Computed values

1. CaCuN (P42/mmc): PET-MAD-S 1.6 (machine-learned potential) lowest ω_opt(Γ) (< 0 if imaginary) 91.07 1/cm
2. trigonal SiP (silicon phosphide) (P-3m1), biaxially strained by +2% in the (0001) plane, cell otherwise fixed: revM06 theoretical minimum direct energy gap 3.663 eV [measured: unstrained SiP (Cmc21): band gap = 1.71 eV]
3. tetragonal RhPt (P4/nmm): r2SCAN meta-GGA lowest ω_opt(Γ) (< 0 if imaginary) 83.51 1/cm, basal-plane resistivity due to electron-phonon scattering at 300 K 7.740 uOhm cm, ρ_ph(300 K) along c 10.11 uOhm cm, electron-phonon coupling strength λ 0.402, electronic mean free path ℓ at 300 K 6.278 nm
4. tetragonal La4Ag3Zn (P4/mmm), at a pressure of 4 GPa: r2SCAN meta-GGA lowest ω_opt(Γ) (< 0 if imaginary) 40.86 1/cm
5. tetragonal LaAg2Al2 (I4/mmm), +1.5% (110) biaxial strain: HSE06 hybrid DFT D(E) averaged from about 0.2 eV below to about 0.2 eV above E_F 0.470 states/eV per atom, strain energy per atom 3.489 meV per atom, direction-averaged in-plane stress σ_ip (positive for tension) 1.614 GPa
6. rhombohedral CsRbK2BeAs2 (R3m): r2SCAN meta-GGA theoretical minimum direct energy gap 1.215 eV
7. tetragonal WCoIrRh (I-4m2): DFT (PBEsol) ΔH_f -0.20 eV per atom
8. monoclinic Lu2Hf2O7 (lutetium hafnate) (C2/m): r2SCAN meta-GGA lowest ω_opt(Γ) (< 0 if imaginary) 58.70 1/cm
9. Ca2ZnO3 (P-3m1): DFT (PBEsol) hole effective mass (harmonic mean over directions) 0.880 m_e, Hill shear modulus 45.96 GPa, VRH Young's modulus 123.7 GPa, single-crystal elastic constant C11 208.4 GPa, single-crystal elastic constant C12 116.2 GPa
10. tetragonal Ti3Nb3C4N2 (P4mm): DFT (PBEsol) (remark: without LO-TO splitting) ω_max(Γ) 681 1/cm
11. orthorhombic MgBe3S2Te2 (Amm2): r2SCAN meta-GGA ΔH_f -0.82 eV per atom
12. α-calcium fluoride: PBEsol+D3(BJ) theoretical energy band gap 7.34 eV [measured: band gap = 12.0 eV (fluorite)]
13. rhombohedral Mo2W5 (R-3m): PBEsol+DMFT largest local d moment surviving at long times in the paramagnet 0.023 Bohr magnetons, max. d-shell μ_inst 1.718 Bohr magnetons, quasiparticle mass renormalization 1.027
14. cubic HfRhCo4 (F-43m), in the NbRhCo4 lattice: r2SCAN meta-GGA (remark: without LO-TO splitting) ω_max(Γ) 330 1/cm
15. monoclinic Sb3GaSe2S2Te2 (Cm): HSE06+D3(BJ) (remark: doubtful: it includes the strain energy of another functional's geometry) alloy formation enthalpy from the Cm parent compounds Sb3GaSe4Te2 and Sb3GaS4Te2 -4.358 meV per atom
16. SnGeSi4 (P3m1), -0.8% uniaxial strain along [0001]: r2SCAN meta-GGA (remark: without LO-TO splitting) ω_max(Γ) 497 1/cm
17. B2CSe (I-42d), at 5 GPa: r2SCAN meta-GGA average volume per atom 9.6 A^3/atom
18. orthorhombic HgSn3Te3Se (Amm2), in the PbSn3Te3Se lattice: r2SCAN meta-GGA lowest ω_opt(Γ) (< 0 if imaginary) -64.02 1/cm
19. orthorhombic Ga2BiSbO8 (Cmmm): r2SCAN meta-GGA (remark: without LO-TO splitting) ω_max(Γ) 760 1/cm
20. Bi2Te3-type indium(III) telluride, uniaxial [11-20] strain of +1.5%: r²SCAN+D3(BJ)-ATM+SOC D(E) averaged from about 0.2 eV below to about 0.2 eV above E_F 0.248 states/eV per atom
21. monoclinic LaScNi2Ga2 (C2/m): HSE06 hybrid DFT average volume per atom 18.4 A^3/atom
22. tetragonal PbGeO4 (I4_1md), in the SnGeO4 lattice: r2SCAN meta-GGA average distance from each atom to its closest neighbor 1.871 Å, Pb-site bond length averaged over the 6 nearest neighbours 2.079 Å
23. monoclinic ordered In0.5Ga0.25Al0.25As (Cm): GW (G0W0 from HSE06) theoretical minimum direct energy gap 1.139 eV
24. hexagonal ordered ScTe0.5Se0.5 (P-6m2): DFT (PBEsol) room-temperature resistivity 45.7 uOhm cm